Simulation summary

Compound	Symmetry	System	Theory	Result	experimental value
rhombohedral PbRe₂O₆	No. 166	+1.2% axial strain in the [0001] direction	PET-MAD-S 1.6 (machine-learned potential)	strain energy 2.076 meV/atom; σ_uniaxial (tensile > 0) 4.431 GPa	-
monoclinic AgCu₅Sn₂	No. 6	+0.5% isotropic strain within the (001) plane	RPBE	near-Fermi-level density of states (DOS, window half-width ≈ 0.2 eV) 0.262 states/eV per atom	-
orthorhombic MnFe₂	No. 69	-4.5% isotropic strain within the (001) plane	PBE	near-Fermi-level density of states (DOS, window half-width ≈ 0.2 eV) 1.121 states/eV per atom; Fermi-surface average of vF 3.377 10⁵ m/s; spin polarization ratio near the Fermi energy 29.04 %; maximum local spin moment 2.030 Bohr magnetons; strain energy 72.72 meV/atom; mean in-plane stress σ∥ (positive = tensile) -23.96 GPa	-
fcc Al	-	-	revPBE	c44 30.39 GPa; Hill-averaged Poisson ratio 0.341; longitudinal sound speed in the polycrystalline material 6.510 km/s; vt (polycrystal) 3.202 km/s; θD^el 418.4 K	C44 = 28.2 GPa (fcc, single crystal), Poisson's ratio = 0.34 (pure, soft), longitudinal speed of sound = 6.42 km/s (298 K), transverse speed of sound = 3.04 km/s (polycrystal, 295 K), Debye temperature = 428 K (referred to 0 K)